crystal, space group, system, functional, remark, result, experiment
EuMgBi₂, "I4/mmm, no. 139", -, HSE06, -, volume 31.1 Å³ per atom, -
Fe2Co3Sn, P-3m1, -, PBEsol, -, volume 12.2 Å³ per atom, -
AgHgS, "Ima2, no. 46", -, HSE06+D3(BJ), -, calculated smallest direct gap 1.736 eV; median energy of the optical transitions 4.220 eV, -
KIrO₂, "P3̄m1, no. 164", -, GAM, -, bulk modulus 102 GPa, -
Ag₂HfS₂Se, "C2/m, no. 12", -2% uniaxial deformation along [010], HSE06, -, lattice constant a 19.72 Å; lattice constant b 3.771 Å; lattice constant c 7.431 Å; density 6.458 g/cm³; mean distance to the nearest neighbour 2.470 Å; shortest distance from Se to its first shell of neighbours 2.565 Å, -
cubic potassium hexachlororhenate, -, "under uniaxial strain of +3% in the [001] direction, other dimensions fixed", GW (G₀W₀@r2SCAN), not the ground state, calculated band gap 3.81 eV, -
hcp Ni, P63/mmc, +1.5% uniaxial strain along [0001], r2SCAN, -, density of states within about 0.2 eV of the Fermi level 1.772 states/eV per atom; mean Fermi velocity 2.452 10⁵ m/s; spin polarisation near the Fermi level -84.39 %; largest spin moment on one atom 0.764 μB, "unstrained Ni (Fm-3m): ordered moment 0.6 μB (for Ni, reduced to saturation at 0 K)"
VFe2, Fd-3m, -, MACE-MPA-0 (machine-learned potential), -, lowest optical phonon at the zone centre (negative if imaginary) 81.96 cm⁻¹, -
CaPbSn2O6, Pmm2, -, HSE06@PBE, -, calculated band gap 3.12 eV, -
Cu₅Hg, "Cmmm, no. 65", -, r2SCAN, -, energy of formation 0.09 eV per atom, -
CdHgSSe, Ima2, +2% biaxial strain in the (001) plane, PBEsol, -, "energy relative to the unstrained cell 2.485 meV/atom; mean in-plane stress, positive in tension 0.765 GPa", -
Mn₅Ga₂Sn, "I4̄m2, no. 119", -, PBEsol+DMFT, not the ground state, calculated band gap 0.00 eV, -
Y₄CoNi₃Sn₂, "Cm, no. 8", -1% isotropic strain within the (010) plane, r2SCAN, -, longest distance from Sn to its first shell of neighbours 2.744 Å; strain normal to the (010) plane 1.151 %, -
Ta₃Mn₈Mg, "P3m1, no. 156", -, MACE-MPA-0 (machine-learned potential), -, volume 13.1 Å³ per atom, -
Cu₂Al₅, "I4/mmm, no. 139", -1.5% isotropic strain within the (100) plane, EAM (force field), -, volume 14.2 Å³ per atom, -
Hf₂IrRhCo₂Ga₂, "P4̄m2, no. 115", -, r2SCAN, -, energy of formation -0.73 eV per atom, -
C4MnNTe5, C2/c, -, rVV10, -, calculated band gap 0.00 eV, -
Sr₄BaS₅, "I4/mmm, no. 139", -, PET-OMat-S (machine-learned potential), -, volume 29.1 Å³ per atom, -
Zn₂Hg₂SSe₃, "P4̄2₁m, no. 113", -, PBEsol, -, median energy of the optical transitions 3.271 eV, -
NaHg₂GaSe₃S, "Cm, no. 8", -, r2SCAN, -, volume 27.2 Å³ per atom, -
Sc3Mn2PtGe3, Amm2, spins ferromagnetic, r2SCAN, -, lattice constant a 3.989 Å; lattice constant b 11.75 Å; lattice constant c 6.650 Å; density 7.010 g/cm³; mean distance to the nearest neighbour 2.651 Å, -
ZrAu4, I4/m, -, PET-OMAD-S (machine-learned potential), -, elastic constant C44 62.77 GPa; Poisson's ratio (Hill average) 0.377; longitudinal speed of sound in a polycrystal 3.512 km/s; transverse speed of sound in a polycrystal 1.562 km/s; elastic Debye temperature 202.2 K, -
Ti₂S₂TeSe, "Pmc2₁, no. 26", -, HSE06+D3(BJ), -, calculated band gap 0.00 eV, -
BaCrV₂O₈, "P3̄m1, no. 164", -, PET-OMat-S (machine-learned potential), -, shear modulus (Hill average) 20.54 GPa; Young's modulus (Hill average) 55.50 GPa; elastic constant C11 130.3 GPa; elastic constant C12 72.74 GPa; elastic constant C13 29.07 GPa; elastic constant C33 76.81 GPa, -
NiSeBr, C2/m, -, rev-vdW-DF2, -, energy of formation -0.39 eV per atom, -
SrCd₂As₂, "P3̄m1, no. 164", -, r2SCAN, -, lattice constant a 4.480 Å; lattice constant c 7.454 Å; density 5.926 g/cm³; mean distance to the nearest neighbour 2.822 Å, "a = 4.46, c = 7.42 Å"
strontium aluminum niobate, "P4/mmm, no. 123", -, SevenNet-l3i5+D3(BJ) (machine-learned potential), -, shear modulus (Hill average) 99.88 GPa; Young's modulus (Hill average) 250.1 GPa; elastic constant C11 345.0 GPa; elastic constant C12 105.9 GPa; elastic constant C13 102.0 GPa; elastic constant C33 231.3 GPa, -
zirconium ditelluride, "P6₃mc, no. 186", -, r2SCAN+D3(BJ), -, density of states within about 0.2 eV of the Fermi level 0.251 states/eV per atom, -
lanthanum chromite, "R3̄c, no. 167", -, r2SCAN+rVV10, -, calculated band gap 2.41 eV, "LaCrO3 (orthorhombic, Pnma): optical gap 3.4 eV (optical measurement)"
rhombohedral arsenic, -, -, PET-OMat-S+D3(BJ) (machine-learned potential), without LO-TO splitting, top optical phonon 249 cm⁻¹, "highest zone-centre phonon 256 cm⁻¹ (at room temperature, by Raman spectroscopy, on a single crystal)"
WZ aluminum arsenide, -, "under uniaxial strain of +2% in the [0001] direction, other dimensions fixed", rVV10, -, mean electron mass 0.09 electron masses, "unstrained AlAs (zincblende, F-43m): electron mass 0.35 m_e (300 K)"
NaPrRuH₆, "P4/nmm, no. 129", -, PBEsol, -, density 4.716 g/cm³; mean distance to the nearest neighbour 1.890 Å; lattice constant a 5.143 Å; lattice constant c 7.215 Å, -